EAM (force field) predicts that W has a mean atomic volume of 15.5 Å^3/atom. In the lab, it shows a volume of 15.85 Å³/atom (diffraction). rigid-ion Morse (force field) predicts that MgGe2O5 in P-1 has a mean atomic volume of 10.5 Å^3/atom. AM05 predicts that zincblende GeC has a mean atomic volume of 11.9 Å^3/atom. PBE predicts that Lu5Sc3Te in #189 has a mean atomic volume of 27.2 Å^3/atom. PBE+D4 gives stishovite (SiO2) in #136 a mean atomic volume of 7.9 Å^3/atom. Experiment gives SiO2 (P42/mnm) a volume of 7.76 Å³/atom (diffraction). PBEsol gives AlH3 in #58 a mean atomic volume of 9.4 Å^3/atom. In the lab, it shows a volume of 9.52 Å³/atom (293 K, diffraction). PBEsol gives Sc2InCu3O6 in #12 a mean atomic volume of 13.0 Å^3/atom. PBEsol gives LiH in #225 a mean atomic volume of 8.0 Å^3/atom. Experiment gives LiH (Fm-3m) a volume of 8.16 Å³/atom (diffraction). PBEsol gives ordered In0.4Al0.6P0.4As0.6 in #160 a mean atomic volume of 23.8 Å^3/atom. PBEsol gives PbAl2O4 in Ama2 a mean atomic volume of 14.2 Å^3/atom. In experiments on it, the volume is 14.14 Å³/atom (diffraction). MACE-MPA-0 (machine-learned potential) predicts that La2Hf2O7 pyrochlore has a mean atomic volume of 14.3 Å^3/atom. MACE-MPA-0 (machine-learned potential) gives L10 AuCu in P4/mmm a mean atomic volume of 15.1 Å^3/atom. In experiments on it, the volume is 14.39 Å³/atom (diffraction). PBE gives ordered NiGe0.5Si0.5 in #26 a mean atomic volume of 13.0 Å^3/atom. PW91 predicts that cubic antiperovskite Na3OCl has a mean atomic volume of 18.8 Å^3/atom. Experimentally, it has a volume of 18.18 Å³/atom (diffraction). PBE predicts that hcp Fe (remark: doubtful) has a mean atomic volume of 10.2 Å^3/atom. As measured, Fe (Im-3m) has a volume of 11.73 Å³/atom (diffraction). MACE-MPA-0 (machine-learned potential) gives Tl3VS4 in #217 a mean atomic volume of 27.3 Å^3/atom. When Tl3VS4 (I-43m) is measured, the volume is 26.41 Å³/atom (diffraction).